Simulation summary

| Compound | Space group | System | Method | Remark | Result | experimental value |
|---|---|---|---|---|---|---|
| Co2MnGe | Fm-3m | - | DFT-PBEsol | - | volume 11 Å3/atom | - |
| Hf1 N5 Ta2 Zr2 | R-3m, no. 166 | - | PET-MAD-S 1.6 (machine-learned potential) | - | C44 171.2 GPa; Voigt-Reuss-Hill Poisson ratio ν_VRH 0.300; polycrystalline longitudinal sound velocity 5.809 km/s; transverse acoustic velocity v_T in polycrystalline form 3.103 km/s; Debye characteristic temperature from elastic data 458.0 K | - |
| ordered Sn0.25Ge0.25Si0.5O2 | Cmmm, no. 65 | - | DFT-PBE | - | volume 10 Å3/atom | - |
| Ge2 Ni2 O7 Rb2 | P-31m, no. 162 | - | PBE+U | - | magnetization M 0.0 μB/atom | - |
| Ga1 Li1 S4 V1 | Imma, no. 74 | +3% (100) biaxial strain | DFT-PBEsol | - | average DOS within approximately ±0.4 eV of the Fermi level 0.445 states/eV per atom; spin polarisation near the Fermi level 57.42 %; maximum local spin moment 0.923 μB; mean in-plane stress σ_∥ (positive = tensile) 2.909 GPa | - |
| ordered Ge2.5Si0.5N4 | F-43m, no. 216 | - | rev-vdW-DF2 | - | theoretical E_g (direct) 1.885 eV | - |
| Ir6 Re1 V1 | P-6m2, no. 187 | +1.5% (10-10) biaxial strain | DFT-PBE | - | lattice parameter c 4.443 Å; volumetric mass density 19.77 g/cc; average nearest-neighbor distance 2.723 Å; shortest V–neighbor distance in the first coordination shell 2.722 Å; longest center-to-vertex distance in the V coordination polyhedron 2.788 Å; strain component in the direction normal to (10-10) -0.933 % | - |
| ordered PdGe0.5Si0.5 | Pmn21, no. 31 | +1% (100) biaxial strain | PET-OMat-S (machine-learned potential) | - | volume 16 Å3/atom | - |
| Ge1 Ni1 Si1 | F-43m, no. 216 | +1% (001) biaxial strain | DFT-PBE | - | average DOS within approximately ±0.2 eV of the Fermi level 0.352 states/eV per atom; average v_F 7.465 10⁵ m/s; elastic strain energy 1.301 meV atom⁻¹; mean in-plane stress σ_∥ (positive = tensile) 1.452 GPa | - |
| silver bromide | Fm-3m, no. 225 | lattice fixed to that of AgCl | HSE06@PBE | - | theoretical electronic band gap 2.0 eV | unstrained AgBr (Fm-3m): band gap 2.5 eV (powder, UV-vis diffuse reflectance) |
| ordered BaZr0.5Ti0.5O3 | Pmm2, no. 25 | uniaxial strain ∥ [100]: -1.6% | DFT-PBEsol | - | volume 14 Å3/atom | - |
| zircon-type scandium phosphate | I41/amd, no. 141 | - | DFT-PBEsol | - | static ε_r 11 | - |
| C1 Hf1 N3 Zr3 | R3m, no. 160 | +1.2% (0001) biaxial strain | DFT-PBE | - | average DOS within approximately ±0.2 eV of the Fermi level 0.312 states/eV per atom; elastic strain energy 5.020 meV atom⁻¹; mean in-plane stress σ_∥ (positive = tensile) 5.507 GPa | - |
| potassium trifluorostannate(II) | Pm-3m, no. 221 | - | WC | - | direction-averaged hole mass m_h (harmonic mean) 0.213 m_e | - |
| Cr2 Mo1 N3 | P-62c, no. 190 | - | DFT-PBE | doubtful | magnetization M 0.3 μB/atom | - |
| BaCaHf2O6 | I4mm | - | DFT (r2SCAN) | doubtful | avg. NN distance at the Ca site (4 neighbors) 2.445 Å | - |
| Ca3 Hf1 O9 Zr2 | Cmmm, no. 65 | - | SevenNet-l3i5 (machine-learned potential) | - | lowest zone-center optical phonon frequency (negative if imaginary) -170.1 cm⁻¹ | - |
| cubic K3Bi | Fm-3m | - | DFT-PBEsol | - | formation energy from the elements -0.4 eV atom⁻¹ | K3Bi (P63/mmc): formation enthalpy -226.5 kJ/mol |
| Cu1 Fe1 | P-6m2, no. 187 | -3% (10-10) biaxial strain | EAM (force field) | - | elastic strain energy 12.85 meV atom⁻¹; mean in-plane stress σ_∥ (positive = tensile) -5.946 GPa | - |
| 3C-silicon carbide | F-43m, no. 216 | - | MACE-MPA-0+D3(BJ) (machine-learned potential) | without LO-TO splitting | ω_max(Γ) 762 cm⁻¹ | highest zone-centre phonon 797.5 cm⁻¹ (3C (zinc blende), 292 K, FTIR reflectance) |
| cuprite-type silver oxide | Pn-3m, no. 224 | external pressure of 2 GPa | DFT (LDA) | - | theoretical E_g (direct) 0.163 eV | Ag2O (Pn-3m) at ambient pressure: band gap 1.35 eV (approximate) |
| AuCuSn2 | P-3m1 | - | DFT-PBE | - | average DOS within approximately ±0.4 eV of the Fermi level 0.322 states/eV per atom | - |
| Pt3Se4S2 | - | sheet | DFT-PBE | - | VBM depth below vacuum 5.9 eV | - |
| ordered InCl0.25I0.75 | P3m1, no. 156 | - | MACE-MPA-0+D3(BJ) (machine-learned potential) | without LO-TO splitting | ω_max(Γ) 155 cm⁻¹ | - |